DFT results

| crystal | space group | case | functional | remark | result | measured |
|---|---|---|---|---|---|---|
| AlGa₄InP₄Sb₂ | Cm | - | AM05 | doubtful: it includes the strain energy of another functional's geometry | mixing energy relative to In₅AlP₄Sb₂ and Ga₅AlP₄Sb₂ in the Cm structure 8.378 meV/atom | - |
| In2SeS | P3m1 | Te substituting for Se (site 2 of 3), 1 in 9 | LDA | doubtful: it includes the strain energy of another functional's geometry | ΔE_sub 0.56 eV | - |
| BaSc2As2 | I4/mmm | - | vdW-DF3-opt1 | - | density of states within about 0.2 eV of the Fermi energy 0.999 states/eV per atom | - |
| gallium(II) sulfide | R3̄m | sodium on the gallium site, sublattice concentration 1/14 | HSE06 | - | theoretical largest Eg near the Fermi energy 1.645 eV; theoretical ε(lowest unoccupied) − ε(highest occupied) 1.645 eV | GaS (3-layer polytype, R-3m): band gap 2.55 eV (film, room-temperature photoluminescence) |
| Sr2CaAg2 | P4/mbm | - | PBEsol | - | lattice parameter a 8.255 Å; cell parameter along the c axis 4.585 Å | - |
| ordered Mg₁.₅Zn₀.₅In | P4/mmm | - | LDA (VWN) | - | density of states within about 0.4 eV of the Fermi energy 0.391 states/eV per atom | - |
| KBOC | R3m | barium on the potassium site, sublattice concentration 1/9 | LDA | - | net magnetic moment of the simulation cell (spin only) 0.999 μ_B; maximum atom-resolved spin moment 0.174 μ_B | - |
| α-strontium metasilicate | C2/c | gold on the silicon site (site 2 of 2), sublattice concentration 1/6 | HSE06 | - | theoretical largest Eg near the Fermi energy 2.747 eV; theoretical ε(lowest unoccupied) − ε(highest occupied) 1.922 eV; net magnetic moment of the simulation cell (spin only) 1 μ_B; maximum atom-resolved spin moment 0.359 μ_B | - |
| NpSbTe | P4/nmm | neutral neptunium vacancy, cell size N_atoms = 24 | HSE06 | - | maximum atom-resolved spin moment 3.720 μ_B | - |
| Zr2PdZn2 | P4/mbm | - | vdW-DF-C09 | - | density of states within about 0.2 eV of the Fermi energy 0.761 states/eV per atom | - |
| LaNiCu11 | P-1 | - | HSE03 | - | density of states within about 0.4 eV of the Fermi energy 0.283 states/eV per atom | - |
| barium titanium selenide | P3m1 | (112̄0) surface plane, 6.8-Å-thick slab | MS2 | - | theoretical min. direct gap 1.492 eV | bulk BaTiSe3 (P31c): band gap 0.2 eV (lowest absorption edge in polarised infrared transmission) |
| PdSSe | P3m1 | - | r²SCAN+D3(BJ) | - | lattice parameter a 3.651 Å; cell parameter along the c axis 4.797 Å | - |
| ordered Sn₀.₂₅Si₀.₇₅ | Pm | lead on the tin site (site 3 of 3), sublattice concentration 1/6 | r2SCAN | - | ΔE_sub 0.60 eV | - |
| D022 TaPd3 | I4/mmm | Mo substituting for Pd (site 1 of 2), 1 in 27 | r²SCAN+SOC | - | ΔE_sub 1.70 eV | - |
| W2S3Se | R3m | - | rev-vdW-DF2 | - | incompressibility 57 GPa | - |
| TiVO4 | Pmc21 | - | r2SCAN | - | formation energy per atom -2.95 eV atom⁻¹ | - |
| Cu4O3 | I41/amd | Be substituting for Cu (4-fold site), 12.5% Be | BLYP | - | density of states within about 0.4 eV of the Fermi energy 0.351 states/eV per atom; spin polarization near the Fermi level -6.52 %; net magnetic moment of the simulation cell (spin only) 1.952 μ_B; maximum atom-resolved spin moment 0.438 μ_B | - |
| B2 ruthenium aluminide | - | beryllium on the aluminum site, x_Be = 12.5% | PBEsol | doubtful | density of states within about 0.4 eV of the Fermi energy 0.815 states/eV per atom | - |
| LuTi7Co8 | Fd-3m | far pair | PBEsol | doubtful | net magnetic moment of the simulation cell (spin only) 10.09 μ_B | - |
| Ca₂Ga₃Pd₄Sb | P4̄m2 | neutral palladium vacancy (site 2 of 3), relative to the pure elements, supercell of 30 atoms | SG4 | doubtful: it includes the strain energy of another functional's geometry | defect formation energy 1.37 eV | - |
| CrV₄ | R3̄m | (101̄1) surface plane, 3.4-Å-thick slab | PBEsol | - | workfunction 3.79 eV | - |
| chalcopyrite-type zinc silicon phosphide | - | bromine on the phosphorus site, sublattice concentration 1/16 | r2SCAN | - | ΔE_sub 2.23 eV | - |
| BRh₂Zn | Cmcm | (1 1 0) surface plane, 11.2-Å-thick slab | HISS | - | theoretical energy band gap 0.00 eV | - |
| Co₂PtW | I4̄m2 | - | PBEsol | without LO-TO splitting | highest Γ-point phonon frequency 240 cm⁻¹ | - |
| NbPd | - | thin (101)-oriented layer, parent-cubic {111} orientation, thickness of about 9 Å, with replacement of the outermost niobium by tantalum | HSE06 | - | workfunction 4.76 eV | - |
| Cu₄Ni₂Pt | P1̄ | - | HSE06 | - | theoretical energy band gap 0.00 eV | - |
| CuNiP₂Sr | I4̄m2 | - | r2SCAN | - | lattice parameter a 4.044 Å; cell parameter along the c axis 9.678 Å | - |
| Pd13Te3 | Fd-3m | P substituting for Te (site 1 of 2), 1 in 6 | HSE06 | doubtful: it includes the strain energy of another functional's geometry | ΔE_sub -0.59 eV | - |
| S₂TeZn₃ | P3m1 | (112̄0) surface plane, 7.9-Å-thick slab | TASK | - | theoretical energy band gap 3.27 eV | - |
| FeScSi | P4/nmm | - | PBEsol | - | lowest q = 0 optical phonon frequency ν_opt (minus sign if imaginary) 172.4 cm⁻¹ | - |
| As₂CsRh₂ | I4/mmm | (1 0 0) surface plane, 8.0-Å-thick slab | r2SCAN | - | density of states within about 0.2 eV of the Fermi energy 0.701 states/eV per atom | - |